[MEAM (force field)] L11 PtCu [R-3m, no. 166], under uniaxial strain of +1% in the [0001] direction: E_strained − E_unstrained = 0.556 meV/atom, axial stress under uniaxial loading (tensile positive) = 1.295 GPa
[DFT (PBEsol)] trigonal HfZrN2 [P-3m1, no. 164], under uniaxial strain of +0.75% in the [11-20] direction: calculated band gap E_g = 0.00 eV
[DFT (PBE)] HfZrGeSiO8 [I-4], -0.8% biaxial strain in the (001) plane: calculated minimum direct band gap = 4.315 eV
[PET-OMAD-S+D3(BJ) (machine-learned potential)] monoclinic BeCd4Se2Te3 [Cm, no. 8], under uniaxial strain of -2% in the [001] direction: E_strained − E_unstrained = 1.032 meV/atom, axial stress under uniaxial loading (tensile positive) = -0.560 GPa
[GW (G0W0 from PBE)] rhombohedral MgZnO2 [R3m, no. 160]: calculated band gap E_g = 3.41 eV; vs experimental value: MgZnO2 (alloy, P63mc): band gap = 4.5 eV (film)
[DFT (PBE)] α-quartz SiO2: enthalpy of formation = -2.80 eV per atom; vs experimental value: formation enthalpy = -910.7 kJ/mol (alpha quartz, single crystal, 298.15 K)
[r2SCAN meta-GGA] AlCu [Pmmn], +3.6% biaxial strain in the (010) plane (remark: without LO-TO splitting): top zone-centre optical mode = 342 cm^-1
[DFT (PBE)] orthorhombic WMo [Cmmm, no. 65]: cell volume per atom = 16.0 Å³/atom
[rVV10] rhombohedral WTe2 [R3m, no. 160]: bulk modulus B = 41 GPa
[DFT (PBEsol)] trigonal Hf3Mo2WC3N3 [P31m, no. 157], -2% (0001) biaxial strain: cell volume per atom = 10.6 Å³/atom
[LDA+U] Sr2FeBiO6 [P4/mmm]: magnetic moment = 0.47 μ_B/atom
[DFT (PBE)] rhombohedral Ru2RhNiAl4 [R-3m, no. 166], under uniaxial strain of -3% in the [0001] direction: cell volume per atom = 12.9 Å³/atom
[PET-MAD-S 1.6 (machine-learned potential)] Cs2ScInBr6 [Fm-3m]: enthalpy of formation = -1.92 eV per atom
[DFT (PBEsol)] rutile (TiO2), -2.4% (100) biaxial strain: c-axis length = 2.872 angstrom, ρ = 4.354 g/cm^3, mean nearest-neighbor separation = 1.925 angstrom, shortest bond length from O to its first coordination sphere = 1.925 angstrom, distance from oxygen to the furthest atom in its first coordination sphere = 1.981 angstrom, strain along the (100) plane normal = 2.975 %; vs experimental value: unstrained TiO2 (P42/mnm): a = 4.59, c = 2.96 Å (powder, X-ray diffraction); unstrained TiO2 (rutile, P42/mnm): density = 4.26 g/cm³ (specific gravity)
[r2SCAN meta-GGA] trigonal Cu2Al3 [P-3m1, no. 164], (0001)-plane biaxial strain: +1.6%, cell clamped out of plane: lowest optical-branch frequency at the BZ center (negative for an imaginary mode) = 115.1 cm^-1
[B3LYP] 15R-ZnS [R3m]: calculated minimum direct band gap = 3.785 eV; vs experimental value: ZnS (sphalerite, F-43m): band gap = 3.8 eV (p-type)